Calculated properties

## Ag2Sc2GeO6 (C2/m, no. 12)
r2SCAN meta-GGA results
stiffness matrix element C46: 1.0 GPa

## NaGeOsO5 (C2/c, no. 15)
r2SCAN meta-GGA results
Os-projected spin moment magnitude from a calculation with spin-orbit coupling: 1.07 μB

## CrFeIr (P-6m2, no. 187)
r2SCAN meta-GGA results
N(E_F) including spin-orbit coupling: 0.44 per eV per atom
cohesive energy with SOC: 4.93 eV per atom

## TmPdGa (Pnma, no. 62)
r2SCAN meta-GGA results
Bader volume averaged over Tm sites: 15.6 Å3
Bader volume averaged over Pd sites: 23.3 Å3
Bader volume averaged over Ga sites: 17.7 Å3

## V2Te2O9 (Fdd2, no. 43)
HSE06 hybrid DFT results
theoretical electronic band gap: 3.59 eV
expt.: optical gap 2.0 eV (roughly, from the cutoff near 620 nm, at an unstated temperature, by optical transmission, on a single crystal)

## orthorhombic YMnO3 (Pnma, no. 62)
r2SCAN+U results
absolute difference between majority- and minority-spin VBM energies: 1.70 eV
spin splitting between the conduction band edges: 1.92 eV

## CsFeGaF6 (C2, no. 5)
r2SCAN+U results
magnetization: 0.29 T

## C26H34N4 (P-1, no. 2)
r2SCAN+rVV10 results
m_n* at 5° to the bc-plane normal: 0.96 m_0
conduction-band effective mass at 4° to the b direction: 6.6 m_0

## YPtGa2 (Cmcm, no. 63)
r2SCAN meta-GGA results
number of electrons in occupied 4d states per Y atom: 2.1
Y 4d-band center vs. E_F (occupied states): -2.73 eV
number of electrons in occupied 5d states per Pt atom: 8.9
Pt 5d-band center vs. E_F (occupied states): -3.71 eV
number of electrons in occupied 4s states per Ga atom: 1.1
Ga 4s-band center vs. E_F (occupied states): -6.86 eV

## NaBi3O4Br2 (Amm2, no. 38)
r2SCAN shifted to the HSE06 gap + SOC results
zero-frequency electronic refractive index: 2.26
electronic part of the relative permittivity (ε_el): 5.09
n(589 nm): 2.36
double refraction at long wavelengths: 0.166
optical anisotropy Δn (589 nm): 0.196
Abbe's number: 15

## ZrNiPtIn (F-43m, no. 216)
r2SCAN meta-GGA results
density of states at the Fermi level: 0.67 per eV per atom

## cubic quadruple perovskite PbMn7O12
r2SCAN+U results
enthalpy of formation: -1.92 eV per atom

## Mg2Ag2Au5 (P-1, no. 2)
r2SCAN meta-GGA results
real dielectric function ε_1(633 nm): -16
optical dielectric constant (imaginary part, 633 nm): 7.2

## La5Ge4 (Pnma, no. 62)
r2SCAN meta-GGA results
density of states at the Fermi level: 0.29 per eV per atom

## Sm2Mn3Sb4S12 (P-1, no. 2)
r2SCAN meta-GGA results
conduction-band effective mass: 0.63 m_0

## RhPd2Ag (R-3m, no. 166)
r2SCAN meta-GGA results
intensity reflection coefficient at 450 nm: 62 %
intensity reflection coefficient at 550 nm: 68 %
intensity reflection coefficient at 633 nm: 69 %
intensity reflection coefficient at 650 nm: 70 %

## Ti3Ga5 (Cmcm, no. 63)
r2SCAN meta-GGA results
number of electrons in occupied 3d states per Ti atom: 3.0
Ti 3d-band center vs. E_F (occupied states): -1.69 eV
number of electrons in occupied 4s states per Ga atom: 1.0
Ga 4s-band center vs. E_F (occupied states): -6.97 eV
number of electrons in occupied 4p states per Ga atom: 2.3
Ga 4p-band center vs. E_F (occupied states): -3.78 eV

## CaNi(SO4)2 (C2/m, no. 12)
r2SCAN+U results
stiffness matrix element C11: 101 GPa
stiffness matrix element C12: 39.5 GPa
stiffness matrix element C13: 31.6 GPa
stiffness matrix element C22: 186 GPa
stiffness matrix element C23: 69.1 GPa
stiffness matrix element C33: 109 GPa

## SrFePuO5 (C2/c, no. 15)
r2SCAN+U results
shortest Fe–O distance: 1.88 angstrom
shortest Pu–O distance: 2.10 angstrom
shortest Sr–O distance: 2.45 angstrom

## V6IrGa (Amm2, no. 38)
r2SCAN meta-GGA results
number of electrons in occupied 3d states per V atom: 4.0
V 3d-band center vs. E_F (occupied states): -1.68 eV
number of electrons in occupied 5d states per Ir atom: 7.8
Ir 5d-band center vs. E_F (occupied states): -4.13 eV
number of electrons in occupied 4s states per Ga atom: 1.2
Ga 4s-band center vs. E_F (occupied states): -7.57 eV

## Ba3Sb2Se7 (C2/c, no. 15)
r2SCAN+rVV10 shifted to the HSE06 gap results
zero-frequency electronic refractive index: 2.60
electronic part of the relative permittivity (ε_el): 6.76
n(589 nm): 3.21
double refraction at long wavelengths: 0.116
optical anisotropy Δn (589 nm): 0.485
direct absorption edge (α = 1 μm⁻¹): 2.05 eV

## Zr2PdGe2 (C2/m, no. 12)
r2SCAN meta-GGA results
stiffness matrix element C46: 9.3 GPa

## C11H10Cl2N2O9 (P21212)
r2SCAN+rVV10 shifted to the HSE06 gap results
direct absorption edge (α = 1 μm⁻¹): 4.47 eV
theoretical optical absorption onset relative to E_g: 0.02 eV
direct absorption edge (α = 10 μm⁻¹): 4.97 eV
α_dir(589 nm): 0.00 per μm
maximum theoretical PV efficiency for a 0.5-micrometer-thick absorber (direct absorption only): 0.0 %

## SnP (P4/mmm)
r2SCAN meta-GGA results
worst-axis resistivity scaling figure of merit ρ_0 × λ: 38.8 ×10⁻¹⁶ Ω m²

## VOF2 (P1, no. 1)
r2SCAN+U results
valence-band effective DOS at 300 K: 4.9e+20 per cm³
spacing between the uppermost valence band and the next one of like spin: 0.01 eV
energy separation between the spin-up and spin-down valence-band maxima: 1.59 eV

## Cs3FeBr5 (I4/mcm, no. 140)
r2SCAN+U+rVV10 results
electron density-of-states effective mass: 8.9 m_0
N_c at 300 K: 6.7e+20 per cm³
E(next same-spin CB) − E(lowest CB): 0.00 eV
energy of the opposite-spin conduction band minimum above the CBM: 1.17 eV
hole effective mass: 11 m_0
valence-band density-of-states effective mass: 5.3 m_0

## TaGa2Al (I4/mmm)
r2SCAN meta-GGA results
real dielectric function ε_1(633 nm): 17
optical dielectric constant (imaginary part, 633 nm): 24

## YNiIn2 (Cmcm, no. 63)
r2SCAN meta-GGA results
wavelength of the reflectance dip: 460 nm
dip reflectivity R_dip: 45 %

## CaMnOS (Cmc2_1, no. 36)
r2SCAN meta-GGA results
theoretical direct gap E_g^dir: 2.77 eV

## C14H8AsF8N3S (C2/c)
r2SCAN+rVV10 results
cell volume per atom: 11.2 Å³/atom

## Co2Pt (I4/mmm)
r2SCAN meta-GGA results
number of electrons in occupied 3d states per Co atom: 7.7
Co 3d-band center vs. E_F (occupied states): -2.76 eV
number of electrons in occupied 5d states per Pt atom: 9.0
Pt 5d-band center vs. E_F (occupied states): -3.92 eV

## CaAu2Ga3 (C2/m, no. 12)
r2SCAN meta-GGA results
perceptual lightness L*: 84
a*: 0.00
yellowness (b*): 1
C*: 1